double perovskite Ba2CdWO6 (space group Fm-3m) by hybrid DFT (HSE06) → computed minimum vertical gap between the valence and conduction bands 4.74 eV
LiAl(SO4)2 (space group C2/m) by hybrid DFT (HSE06) → computed minimum vertical gap between the valence and conduction bands 8.09 eV, crystal density 2.70 g/cm3
InAlP2 (space group I-42d) by hybrid DFT (HSE06) → computed minimum vertical gap between the valence and conduction bands 2.34 eV; vs observed: In0.5Al0.5P (zincblende random alloy, F-43m): smallest direct gap 2.6 eV (film, low-temperature optical absorption)
LiMn(CO3)2 (space group P-1) by r2SCAN+U → computed minimum vertical gap between the valence and conduction bands 1.53 eV
AlTaO4 (space group Cmmm) by DFT (PBE) → computed minimum vertical gap between the valence and conduction bands 1.93 eV
Zn3In2S6 (space group P3m1) by hybrid DFT (HSE06) → computed minimum vertical gap between the valence and conduction bands 0.74 eV; vs observed: band gap 2.8 eV (optical absorption)
Ga5Al4As5Te6 (space group C2) by hybrid DFT (HSE06) → computed minimum vertical gap between the valence and conduction bands 1.76 eV
Na2LiScO2(N3)2 (space group Cm) by r2SCANh → computed minimum vertical gap between the valence and conduction bands 4.81 eV, energy above the convex hull of competing phases 69 meV per atom
K5ZnAs2Br (space group P3m1) by hybrid DFT (HSE06) → computed minimum vertical gap between the valence and conduction bands 1.53 eV
alpha-NaNH2 by hybrid DFT (HSE06) → computed minimum vertical gap between the valence and conduction bands 3.32 eV
La3FeO5 (space group Pmmm) by r2SCAN+U → computed minimum vertical gap between the valence and conduction bands 1.62 eV
MgBrCl (space group P21/c) by HSE06+D3 → computed minimum vertical gap between the valence and conduction bands 6.27 eV, crystal density 3.27 g/cm3, energy above the convex hull of competing phases 6 meV per atom
Sr2Bi2O2Se3 (space group C2/m) by hybrid DFT (HSE06) → computed minimum vertical gap between the valence and conduction bands 1.73 eV
Lu2O2(SeO3) (space group Cmc21) by hybrid DFT (HSE06) → computed minimum vertical gap between the valence and conduction bands 5.54 eV
LiAgFeF6 (space group P42nm) by r2SCANh → computed minimum vertical gap between the valence and conduction bands 1.75 eV, crystal density 4.39 g/cm3
AlOF (space group Pmn21) by r2SCAN+D4 → computed minimum vertical gap between the valence and conduction bands 5.43 eV
LiMn4CrO6 (space group C2) by r2SCAN+U → computed minimum vertical gap between the valence and conduction bands 2.46 eV
perovskite KNiF3 (space group Pm-3m) by hybrid DFT (HSE06) → computed minimum vertical gap between the valence and conduction bands 6.19 eV, crystal density 3.93 g/cm3; vs observed: band gap 6.2 eV (cubic perovskite, approximate value), density 3.99 g/cm³ (perovskite)
β-LiAsSe2 by hybrid DFT (HSE06) → computed minimum vertical gap between the valence and conduction bands 1.06 eV; vs observed: band gap 1.11 eV (powder)
h-BN-type MgO by hybrid DFT (HSE06) → computed minimum vertical gap between the valence and conduction bands 5.08 eV; vs observed: MgO (rock salt, Fm-3m): band gap 7.7 eV
CuPt-ordered InGaP2 (space group R3m) by hybrid DFT (HSE06) → computed minimum vertical gap between the valence and conduction bands 1.49 eV; vs observed: band gap 1.85 eV (CuPt-ordered, 298 K, ordered alloy, smallest gap observed)
CsWF6 (space group R-3) by HSE06+D3 → computed minimum vertical gap between the valence and conduction bands 2.17 eV, crystal density 4.96 g/cm3
TbBS3 (space group Pna21) by DFT (PBE) (remark: 4f levels left out) → computed minimum vertical gap between the valence and conduction bands 2.39 eV
Y5Si3Te12 (space group P2/m) by hybrid DFT (HSE06) → computed minimum vertical gap between the valence and conduction bands 1.45 eV